Calculated properties

SevenNet-l3i5 (machine-learned potential) gives TiIn₇ (Fm-3m, cubic) (remark: without LO-TO splitting) a highest phonon wavenumber at q = 0 (without LO–TO splitting) of 104 1/cm.

MACE-MPA-0 (machine-learned potential) predicts that SrV₁₀O₁₅ (Cmce, orthorhombic) (remark: doubtful: it relaxed to a cell whose proportions differ from the given one's by over 8%; without LO-TO splitting) has a highest phonon wavenumber at q = 0 (without LO–TO splitting) of 540 1/cm.

GGA-PBEsol gives CsAuTe (Cmcm, orthorhombic) (remark: without LO-TO splitting) a highest phonon wavenumber at q = 0 (without LO–TO splitting) of 193 1/cm.

Experiment gives unstrained ZnSe (zincblende, F-43m) a highest zone-centre phonon of 207 cm⁻¹ (Raman scattering). GGA-PBEsol gives ZnSe (zinc monoselenide) (P6₃mc, hexagonal) (uniaxial strain ε = -1.6% along [11-20]) (remark: without LO-TO splitting) a highest phonon wavenumber at q = 0 (without LO–TO splitting) of 247 1/cm.

SevenNet-l3i5 (machine-learned potential) predicts that Hf3Ta2WN6 (P3m1) (remark: without LO-TO splitting) has a highest phonon wavenumber at q = 0 (without LO–TO splitting) of 761 1/cm.

SevenNet-0 (machine-learned potential) gives Mg₃Pt₃Zn₂ (Immm, orthorhombic) (remark: without LO-TO splitting) a highest phonon wavenumber at q = 0 (without LO–TO splitting) of 291 1/cm.

GGA-PBEsol gives TiNi₂Zn (P4/mmm, tetragonal) (remark: without LO-TO splitting) a highest phonon wavenumber at q = 0 (without LO–TO splitting) of 298 1/cm.

PET-OMAD-S (machine-learned potential) predicts that ordered Ga₀.₆₂₅Al₀.₃₇₅As₀.₁₂₅Sb₀.₈₇₅ (Pmm2, orthorhombic) (remark: without LO-TO splitting) has a highest phonon wavenumber at q = 0 (without LO–TO splitting) of 331 1/cm.

GGA-PBEsol predicts that CaSiN₂ (calcium silicon nitride) (I-42d, tetragonal) (remark: without LO-TO splitting) has a highest phonon wavenumber at q = 0 (without LO–TO splitting) of 898 1/cm.

GGA-PBEsol predicts that Mn₆Cu₂In (Immm, orthorhombic) (remark: not the ground state; doubtful; without LO-TO splitting) has a highest phonon wavenumber at q = 0 (without LO–TO splitting) of 351 1/cm.

In the lab, ZnS (F-43m) shows a highest zone-centre phonon of 277.5 cm⁻¹ (16 K, Raman scattering). Stillinger-Weber (force field) gives wurtzite zinc monosulfide (remark: without LO-TO splitting) a highest phonon wavenumber at q = 0 (without LO–TO splitting) of 473 1/cm.

PET-MAD-S 1.6 (machine-learned potential) predicts that MgPb2SnTe3S (Pm) (remark: without LO-TO splitting) has a highest phonon wavenumber at q = 0 (without LO–TO splitting) of 261 1/cm.